DFT results

Calculations on MnAu5In (P4/mmm) with TM yield an average DOS within approximately ±0.4 eV of the Fermi level of 0.436 states/eV per atom, a spin polarization near the Fermi level of -22.82 % and a highest spin moment of any atom of 4.141 μB.
Calculations on a Fe-for-Ru substitution (FeRu) in YRu4P2 (P42/mnm) (1 of 16 replaced) with vdW-DF2 yield an average DOS within approximately ±0.4 eV of the Fermi level of 0.780 states/eV per atom, a spin polarization near the Fermi level of -0.65 %, a total magnetization of the cell of 2.791 μB and a highest spin moment of any atom of 2.170 μB.
Calculations on a neutral Se vacancy defect (VSe) (site 2 of 3) in ordered HfS0.5Se1.5 (P3m1) (24-site supercell) with DFT-LDA (remark: doubtful: the moment doesn't fit the electron count, so bands are partly filled on this k-mesh) yield a calculated largest energy gap near the Fermi level of 0.439 eV and a calculated highest occupied to lowest unoccupied eigenvalue gap of 0.000 eV. Experiment gives undoped HfS0.5Se1.5 (alloy, P-3m1) a band gap of 1.35 eV (300 K, optical absorption edge).
With r²SCAN, we obtain for a neutral Ga vacancy defect (VGa) (site 2 of 3) in InGa3Al3P7 (R3m) (42-site supercell) an average outward movement of the atoms coordinating the defect site of -0.061 angstrom and a largest atomic shift in the host crystal of 0.104 angstrom.